DFT results

Compound	Symmetry	Theory	Result	observed
chalcopyrite copper indium sulfide	-	DFT (PBEsol)	a-axis lattice constant 5.483 Å; cell length c 11.046 Å	a = 5.528, c = 11.08 Å (chalcopyrite, 298 K)
orthorhombic silicon phosphide	Cmc2_1	hybrid DFT (HSE06)	a-axis lattice constant 3.517 Å; unit cell dimension b 20.468 Å; cell length c 15.502 Å	a = 3.526, b = 20.563, c = 13.666 Å (single crystal, 293 K, single-crystal X-ray diffraction, on the paper's own axes)
skutterudite LaOs4Sb12	-	revPBE+D3	a-axis lattice constant 9.267 Å	a = 9.309 Å (filled skutterudite, powder X-ray diffraction)
zinc-blende cadmium sulfide	-	SCAN	a-axis lattice constant 5.859 Å	a = 5.82 Å (zincblende, synthetic)
NbNi3	Pmmn	AM05	a-axis lattice constant 4.191 Å; unit cell dimension b 5.042 Å; cell length c 4.491 Å	a = 4.26, b = 5.116, c = 4.565 Å (diffraction, on the paper's own axes)
V5Si3	I4/mcm	MS2	a-axis lattice constant 9.344 Å; cell length c 4.688 Å	a = 9.428, c = 4.75 Å (T1, tetragonal)
orthorhombic CaZrO3	Pnma	SCAN	a-axis lattice constant 5.766 Å; unit cell dimension b 7.996 Å; cell length c 5.574 Å	a = 4.02 Å (perovskite, on the paper's own axes)
calciotantite (CaO11Ta4)	-	rVV10	a-axis lattice constant 6.299 Å; cell length c 12.415 Å	a = 6.217, c = 12.271 Å (X-ray diffraction)
AuCu3-type In3Tm	-	AM05	a-axis lattice constant 4.533 Å	a = 4.561 Å (ordered Cu3Au type)
CdI2-type VCl2	P-3m1	revPBE+D3	a-axis lattice constant 3.456 Å; cell length c 5.729 Å	a = 3.601, c = 5.835 Å (CdI2 type)
Co2MnSn	Fm-3m	HSEsol	a-axis lattice constant 6.061 Å	a = 5.989 Å (L2_1 (Heusler))
C14 LaOs2	-	DFT (LDA)	a-axis lattice constant 5.282 Å; cell length c 9.106 Å	a = 5.419, c = 9.083 Å (MgZn2 type (C14))
α-alumina	-	DFT (PBEsol)	a-axis lattice constant 4.776 Å; cell length c 13.017 Å	a = 4.76, c = 12.991 Å (hexagonal, single crystal)
tetragonal cerium dicarbide	-	r²SCAN+rVV10	a-axis lattice constant 3.788 Å; cell length c 6.368 Å	a = 3.87, c = 6.48 Å (C11, CaC2 type)
1T-VSe2	P-3m1	vdW-DF2	a-axis lattice constant 3.562 Å; cell length c 6.390 Å	a = 3.355, c = 6.134 Å (CdI2 type)
spinel S4Sc2Zn	-	DFT (PBEsol)	a-axis lattice constant 10.394 Å	a = 10.491 Å (powder XRD)